| compound | space group | system | theory | remark | result | experimental value |
|---|---|---|---|---|---|---|
| PdNiGe | No. 129 | - | PBEsol | - | theoretical band gap 0.00 eV | - |
| In₂SiSTe₂ | No. 156 | - | r2SCAN | - | volume 26.9 Å³/atom | - |
| Cs₂CdS₂ | No. 72 | - | r2SCAN | - | volume 35.3 Å³/atom | - |
| Sr2CaSnTe2Se2 | P2/m | +2.4% shear strain between [001] and [010] | HSE12 | - | theoretical band gap 2.48 eV | - |
| ordered Ga₀.₄Al₀.₆P | No. 119 | - | r2SCAN | without LO-TO splitting | top optical phonon 483 cm-1 | - |
| Be2Zn2SeS3 | C2 | - | PBEsol | without LO-TO splitting | top optical phonon 560 cm-1 | - |
| RuZn₂ | No. 123 | - | PBEsol | - | lowest optical phonon at the zone centre (negative if imaginary) 73.45 cm⁻¹; resistivity from phonons at 300 K (in the basal plane) 16.45 μΩ cm; resistivity from phonons at 300 K (along c) 16.55 μΩ cm; electron-phonon coupling constant λ 0.402; electrons' mean free path at 300 K 7.589 nm | - |
| Li₂BaTiO₄ | No. 121 | [001] axis strained uniaxially by -0.75% | PBEsol | - | energy relative to the unstrained cell 0.226 meV/atom; uniaxial stress, positive in tension -0.757 GPa | - |
| Mg2Zn4Se5Te | P3m1 | - | vdW-DF | - | energy of formation -0.92 eV/atom | - |
| PbSe₂ | No. 140 | - | optB88-vdW | - | volume 27.5 Å³/atom | - |
| HAlS₂ | No. 160 | - | DSH | - | theoretical smallest direct gap 4.946 eV | - |
| B2 RhIn | - | +1.6% isotropic strain within the (110) plane | SCAN | - | volume 16.5 Å³/atom | unstrained RhIn (Pm-3m): volume = 16.32 Å³/atom (diffraction) |